Calculated properties

crystal	symmetry	case	functional	remark	result	lab value
Mo2Te3S	-	sheet, +4.8% biaxial strain in its plane	HSE06@PBE	-	theoretical lowest direct band-gap energy E_dir 1.095 eV	-
Hf3Ti5Si8	Pmm2	-	optB88-vdW	-	DOS within ~0.4 eV of E_F 0.528 states/eV per atom	-
Ag2GaFeTe4	I-4	-	PET-OMat-S (machine-learned potential)	-	incompressibility 38 GPa	-
PbCdSe2	R-3m	at 1 GPa	HSE06	-	theoretical lowest direct band-gap energy E_dir 1.324 eV	-
2H-SiC	P6_3mc	-	PBE	-	average volume per atom 10.6 A^3/atom	volume 10.34 Å³/atom (diffraction)
MgZn2O3	P3m1	-	PBEsol	-	theoretical lowest direct band-gap energy E_dir 1.222 eV	MgZn2O3 (alloy, P63mc): band gap 3.99 eV (film, optical transmission)
CdInAlO4	R3m	-1% uniaxial strain along [11-20]	SevenNet-0+D3(BJ) (machine-learned potential)	-	average volume per atom 12.5 A^3/atom	-
ZrSi2O6	C222	+4.5% biaxial strain in the (001) plane, other dimensions held	PBE	-	mean nearest-neighbor separation 1.703 Å; shortest O nearest-neighbour distance 1.664 Å; d_max from O to its first coordination shell 1.668 Å	-
Al2PAs	P3m1	-	HSE06	-	theoretical E_g 2.46 eV	-
Bh CoPt	P-6m2	-	PBEsol	without LO-TO splitting	ω_max(Γ) 259 cm-1	-
In5PAs4	I-4	-	r2SCAN0	-	theoretical lowest direct band-gap energy E_dir 1.437 eV	-
Mg4VN4	P-43m	-	LDA	doubtful: it includes the strain energy of another functional's geometry	E_f -0.57 eV/atom	-